DFT results

Calculations on Ti₄Mo₃ (R3̄m) with vdW-DF3-opt1 yield a density of states within about 0.2 eV of the Fermi energy of 1.688 states/eV per atom.

With DFT (PBEsol), we obtain for Zr₂MnCu (110) (P4/mmm) (film thickness 4.5 Å) a work function φ of 3.80 eV.

With DFT (PBEsol), we obtain for Ga2AlP2As (Fmmm) a mean atomic volume of 17.0 Å3/atom.

Calculations on VPd (001) (P4/nmm) (film thickness 5.9 Å) with r2SCAN+D3(BJ)+SOC (remark: doubtful) yield a density of states within about 0.2 eV of the Fermi energy of 1.332 states/eV per atom.

With TASK, we obtain for Cr substituting for Mo in MoIr3 (P63/mmc) (1 in 6) a density of states within about 0.4 eV of the Fermi energy of 0.624 states/eV per atom.

Calculations on La_{Ba} in Ba₃NiO₄ (R3̄c) (site fraction 1/12) with WC (remark: doubtful) yield a calculated maximum gap around the Fermi energy of 0.309 eV.

Calculations on CaLa₄Zn₅ (P4/mmm) with DFT (PBEsol) yield an elastic tensor component C33 of 73.36 GPa, an elastic tensor component C44 of 35.28 GPa, an isotropic Poisson ratio (VRH) of 0.265, a speed of sound (longitudinal, polycrystalline) of 3.667 km s⁻¹, a transverse wave speed cT in a polycrystalline solid of 2.073 km s⁻¹ and a Debye characteristic temperature from elastic data of 235.0 K.

Calculations on Ag_{Au}⁰ in AuAg₂Sn (P4/mmm) (vs. pure elements, 32 atoms/cell) with DFT (PBEsol) yield a ΔEf of 0.15 eV.

Calculations on ordered Cs₀.₅Rb₀.₅YSe₂ (P6̄m2) with SevenNet-0 (machine-learned potential) yield an elastic tensor component C44 of 15.83 GPa, an isotropic Poisson ratio (VRH) of 0.288, a speed of sound (longitudinal, polycrystalline) of 3.471 km s⁻¹, a transverse wave speed cT in a polycrystalline solid of 1.893 km s⁻¹ and a Debye characteristic temperature from elastic data of 197.2 K.

Calculations on Mo_{Y} in fergusonite YNbO₄ (C2/c) (site fraction 1/4) with r2SCAN0 (remark: doubtful) yield a calculated maximum gap around the Fermi energy of 3.866 eV. As measured, undoped YNbO4 (monoclinic fergusonite, C2/c) has a band gap of 4.56 eV (powder, 300 K, diffuse reflectance).

With PET-OMat-S (machine-learned potential), we obtain for Ti₄NbW₃Cu₄ (I4mm) a VRH shear modulus G of 68.23 GPa, an aggregate Young's modulus Y (VRH) of 179.9 GPa, an ω_max(Γ) of the simulation cell of 273.0 cm^-1, an energy of mixing ΔE_mix (reference states: TiWCu and TiNbCu, both in space group P4/nmm) of 0.733 meV per atom, an isotropic Poisson ratio (VRH) of 0.319 and a speed of sound (longitudinal, polycrystalline) of 5.051 km s⁻¹.

Calculations on I substituting for Te in Cu2HgGeSe2Te2 (C2) (1 in 8) with DFT (r2SCAN) yield a cell parameter a of 12.99 Å, a b of 6.020 Å, a unit-cell parameter c of 5.994 Å, an average distance from the impurity site to the 4 nearest atoms of 2.865 Å and a relative change in volume per atom of 1.478 %.

With DFT (PBEsol), we obtain for ZrNi₂Sn (101̄0) (P6₃/mmc) (film thickness 11.0 Å) a density of states within about 0.2 eV of the Fermi energy of 0.793 states/eV per atom.

Calculations on HfMnAu₄ (P4/mmm) with DFT (r2SCAN) yield a net magnetization of 0.69 μB/atom.

With hybrid DFT (HSE06), we obtain for FeF₂ (100) (C2/m) (film thickness 7.7 Å) (remark: not the ground state; doubtful: it includes the strain energy of another functional's geometry) a specific surface energy of 0.42 J m-2.

Calculations on InAlBSb₃ (010) (Imm2) (film thickness 8.3 Å) with DFT (r2SCAN) yield a mean nearest-neighbour (NN) spacing of 2.513 Å, a vertical distance between the film's topmost and bottommost nuclei of 6.768 Å and a separation of the closest pair of atoms of 2.260 Å.